Calculated properties

Within SCAN, TiGeO4 [R-3m] (same cell size and shape as SnGeO4) is found to have a calculated direct gap Eg,dir of 3.921 eV.
Within rev-vdW-DF2, 2H-WSe2 [P63/mmc] (+0.75% biaxial strain in the (0001) plane) is found to have an effective mass of electrons of 0.50 m0.
Within GGA-PBEsol, Ga3As2Sb [Imm2] (under biaxial strain of -1.5% in the (001) plane) is found to have a d_max from Ga to its first coordination shell of 2.623 Å and a relative change in the (001) interplanar spacing of 1.346 %.
Within GGA-PBEsol, the magnesium zinc oxide Mg2Zn5O7 [R3m] (12 GPa) is found to have a volume of 11.0 A^3/atom.
NaP2BiSe6 [P2_1] (under biaxial strain of +0.5% in the (001) plane) was studied in HSE06@PBE, where its calculated bandgap equals 2.46 eV.
W3SnSe5Te3 [Pm] was studied in LDA, where its DOS within ~0.4 eV of EF equals 0.280 states/eV per atom.
A sheet of WO2 was studied in PBE0@PBE, where its calculated direct gap Eg,dir equals 3.267 eV.
Measurements on BiFeO3 (perovskite) find a saturation moment per atom of 0.01 μB (in a saturating field, 5 K, weak ferromagnetism of canted antiferromagnet, epitaxial film, SQUID magnetometry). the bismuth iron oxide BiFeO3 [R3m] was studied in GGA-PBE, where its net magnetic moment μ equals 0.66 μB/atom.
Zr4Nb2C3N3 [P-3m1] (P-3m1 order with 17% unlike pairs) was studied in GGA-PBEsol, where its mass density equals 7.406 g/cm3, its mean nearest-neighbor separation equals 2.262 Å, its cell parameter a equals 3.217 Å and its unit cell dimension c equals 15.73 Å.
Within HSE06, Ti3GeO8 [Cmmm] (same cell size and shape as Sn3GeO8) is found to have a calculated direct gap Eg,dir of 2.784 eV.
When MgTiO3 (R-3) at ambient pressure is measured, the density is 3.91 g/cm³ (single crystal, synthetic crystals, specific gravity). the magnesium titanium oxide MgTiO3 [R-3c] (6 GPa) was studied in GGA-PBEsol, where its cell parameter a equals 5.137 Å, its unit cell dimension c equals 12.99 Å, its mass density equals 4.033 g/cm3, its mean nearest-neighbor separation equals 1.939 Å, its minimum first-shell coordination distance d_min of Mg equals 1.962 Å and its d_max from Mg to its first coordination shell equals 1.962 Å.
Within MACE-MPA-0 (machine-learned potential), the lead hafnium titanium oxide Pb2HfTiO6 [P4/mmm] (remark: without LO-TO splitting) is found to have a highest-frequency Γ mode without LO–TO splitting of 753 cm-1.
the lithium zinc cadmium arsenide Li4ZnCd3As4 [P-43m] was studied in WC, where its volume equals 19.4 A^3/atom.
Within PBE+U, the yttrium silver vanadium oxide Y2Ag2V3O10 [I4/mmm] is found to have a cell parameter a of 3.859 Å and a unit cell dimension c of 29.08 Å.
Fe2RuPd2Ni3 intermetallic [Pmm2] was studied in PET-OMat-S (machine-learned potential), where its Hill-averaged shear modulus GH equals 83.23 GPa and its VRH Young's modulus equals 209.6 GPa.
Within GGA-PBE, NaSbSeTe [P3m1] (remark: doubtful: it relaxed to a cell whose proportions differ from the given one's by over 8%) is found to have a formation enthalpy of -0.39 eV atom⁻¹.
Experiment gives unstrained Rh3GdB (cubic perovskite, Pm-3m) a saturation moment per atom of 1.374 μB (ceramic, 2 K, isothermal magnetisation). perovskite-type Rh3GdB (shear strain of +1.5% between the [110] and [001] directions) was studied in r²SCAN, where its net magnetic moment μ equals 1.27 μB/atom.
Within rSCAN, the platinum vanadium silicide PtVSi [P6_3/mmc] ((0001) in-plane biaxial strain of +1.5%, no out-of-plane cell relaxation) is found to have a calculated bandgap of 0.00 eV.
Within GGA-PBEsol, WMo3N4 [P-3m1] (-0.75% uniaxial strain along [0001]) is found to have a DOS within ~0.2 eV of EF of 0.358 states/eV per atom, an E_strain of 1.365 meV atom⁻¹ and an applied uniaxial stress (σ > 0 for tension) of -5.569 GPa.
TaScP2Cl2 [P2/m] was studied in PBE+D3(BJ), where its mass density equals 4.909 g/cm3, its mean nearest-neighbor separation equals 2.482 Å, its cell parameter a equals 5.989 Å, its lattice parameter b equals 3.251 Å, its unit cell dimension c equals 6.264 Å and its β (conventional cell) equals 95.74 deg.
SnSi4CGe4 [Cm] (+1.6% biaxial strain in the (001) plane) was studied in r²SCAN, where its volume equals 20.3 A^3/atom.
Experiment gives unstrained Ti3O5 (C2/m) a volume of 10.93 Å³/atom (diffraction). Ti3O5 [C2/m] (-1% biaxial strain in the (100) plane) was studied in PET-OMat-S (machine-learned potential), where its volume equals 11.0 A^3/atom.
the zinc gallium aluminum oxide Zn2GaAl3O8 [Cm] was studied in SevenNet-0 (machine-learned potential), where its lowest zone-center optical phonon frequency (negative if imaginary) equals 107.1 cm-1.
Ti2CO [R-3m] (+2% biaxial strain in the (11-20) plane) was studied in GGA-PBEsol, where its relative change in the (11-20) interplanar spacing equals -1.217 %.